compound & symmetry & case & theory & remark & result & lab value \\
\hline
Co2Pt2PdNi & No. 12 & at a pressure of 3 GPa & DFT-PBE & - & length of lattice vector a 8.241 Å; unit-cell parameter b 3.797 Å; unit-cell parameter c 5.276 Å; ρ 14.13 g/cc; average nearest-neighbor distance 2.619 Å; shortest Ni–neighbor distance in the first coordination shell 2.636 Å & - \\
cesium lead triiodide & No. 62 & - & PW91 & - & calculated minimum direct energy gap 2.501 eV & - \\
MgMnSSe & No. 160 & - & MACE-MPA-0 (machine-learned potential) & not the ground state & incompressibility 72 GPa & - \\
Mg2Hg3Te5 & No. 44 & - & SevenNet-l3i5 (machine-learned potential) & - & formation energy per atom -0.4 eV/atom & - \\
TaPtNi2Si4 & No. 6 & - & PET-OMat-S (machine-learned potential) & - & cell volume per atom 14 Å³ per atom & - \\
Ni3HgC & No. 221 & - & MACE-MPA-0 (machine-learned potential) & - & lowest zone-center optical phonon frequency (negative if imaginary) 108.5 1/cm & - \\
Na3ScF6 & Fm-3m & - & DFT-PBEsol & doubtful & directionally averaged hole effective mass (harmonic mean) 3.713 m_0 & - \\
cubic perovskite PTO & - & Pmmm initial structure & SCAN & - & polycrystalline transverse sound velocity 3.668 km/s; θD^el 530.0 K & PbTiO3 (P4mm): Debye temperature = 337 K (polycrystal, calorimetric, specific heat) \\
tetragonal TlS & I4/mcm & at 2 GPa & PET-OMat-S (machine-learned potential) & - & cell volume per atom 26 Å³ per atom & TlS (I4/mcm) at ambient pressure: volume = 25.76 Å³/atom (diffraction) \\
hexagonal chromium disilicide & - & - & GW (G0W0 from PBE) & - & calculated minimum direct energy gap 0.723 eV & smallest direct gap = 0.67 eV (optical absorption) \\
FeB-type titanium monosilicide & - & (001) in-plane biaxial strain of +1% & DFT-r2SCAN & - & density of states N(E) averaged over approximately EF ± 0.2 eV 0.266 states/eV per atom & - \\
Sn2Ge5Si & No. 160 & (0001) in-plane biaxial strain of -2% & DFT-PBEsol & - & cell volume per atom 24 Å³ per atom & - \\
YScAl2As4 & No. 166 & - & DFT-PBEsol & - & ρ 5.071 g/cc; average nearest-neighbor distance 2.670 Å; length of lattice vector a 3.823 Å; unit-cell parameter c 75.69 Å; average As-site bond length (6 nearest neighbors) 2.715 Å & - \\
erniggliite (Tl2As2SnS6) & - & (0001) in-plane biaxial strain of -2.4% & DFT-PBE & - & strain energy Es 8.634 meV atom⁻¹; half-trace of the in-plane stress tensor (compression negative) -2.026 GPa & - \\
CoAgCu3 & No. 107 & - & DFT-PBEsol & - & calculated bandgap energy 0.0 eV & - \\
In3GaN4 & No. 186 & (10-10) in-plane biaxial strain of -1% & DFT (LDA) & doubtful: the gap is so narrow that the bands may be inverted & directionally averaged hole effective mass (harmonic mean) 0.107 m_0 & - \\
Sn3S4Se2 & - & sheet, +0.75% uniaxial strain in its plane, at right angles to a shortest lattice vector & DFT-PBEsol & - & ionisation energy 6.1 eV & - \\
K2SrH2Br2 & P4/mmm & - & PBE+D3(BJ) & - & cell volume per atom 31 Å³ per atom & - \\
TiSi3C4 & P3m1 & - & DFT-PBEsol & - & electron band mass 0.44 m_0 & - \\
BaPd2P2 & I4/mmm & started as C2/m & DFT-PBE & - & calculated bandgap energy 0.0 eV & - \\
Pb3ZrTi2O9 & P4mm & +1.6% uniaxial strain along [001] & DFT-PBE & - & electron band mass 1.01 m_0 & - \\
GeSiO4 & No. 65 & [010]–[100] shear strain: +1.5% & SevenNet-0 (machine-learned potential) & - & strain energy Es 0.485 meV atom⁻¹; shear stress component 1.172 GPa & - \\
LiLaIn6 & No. 123 & +3% [110] uniaxial strain, lateral dimensions fixed & MACE-MPA-0 (machine-learned potential) & - & lowest zone-center optical phonon frequency (negative if imaginary) 42.27 1/cm & - \\
PtCuAl3 & No. 156 & (0001) in-plane biaxial strain of -1% & DFT-r2SCAN & - & density of states N(E) averaged over approximately EF ± 0.2 eV 0.190 states/eV per atom; strain energy Es 2.839 meV atom⁻¹; half-trace of the in-plane stress tensor (compression negative) -2.891 GPa & - \\
rocksalt strontium selenide & No. 225 & - & DFT-r2SCAN & without LO-TO splitting & highest-frequency Γ mode without LO–TO splitting 136 1/cm & zone-centre TO phonon = 141 cm⁻¹ \\
AgAl3 & P4/mmm & - & DFT-r2SCAN & - & lowest zone-center optical phonon frequency (negative if imaginary) 76.64 1/cm & - \\
NaMnVF6 & No. 102 & (001) in-plane biaxial strain of +0.5% & DFT-PBEsol & - & density of states N(E) averaged over approximately EF ± 0.4 eV 0.459 states/eV per atom; spin polarization P close to the Fermi level 100 %; highest spin magnetic moment among all atomic sites 4.419 Bohr magnetons; strain energy Es 0.082 meV atom⁻¹; half-trace of the in-plane stress tensor (compression negative) 0.526 GPa & - \\
GeSc2Se2Te2 & No. 44 & -3% uniaxial strain parallel to [001] & DFT-PBE & - & longest Te bond length in the first coordination shell 2.990 Å; average lateral strain 0.375 % & - \\
GeSi2O6 & No. 5 & (001) in-plane biaxial strain of +2.4% & DFT-PBEsol & - & strain energy Es 3.269 meV atom⁻¹; half-trace of the in-plane stress tensor (compression negative) 1.642 GPa & - \\
Ga3Al3NAs5 & No. 25 & (001) in-plane biaxial strain of +0.8% & MACE-MPA-0 (machine-learned potential) & - & strain energy Es 0.719 meV atom⁻¹; half-trace of the in-plane stress tensor (compression negative) 0.670 GPa & - \\
ScAlN2 & No. 12 & (010) in-plane biaxial strain of -0.8% & DFT (LDA) & - & calculated bandgap energy 0.6 eV & - \\
barium selenate & No. 216 & - & SevenNet-0 (machine-learned potential) & - & formation energy per atom -1.5 eV/atom & BaSeO4 (Pnma): formation enthalpy = -1150 kJ/mol \\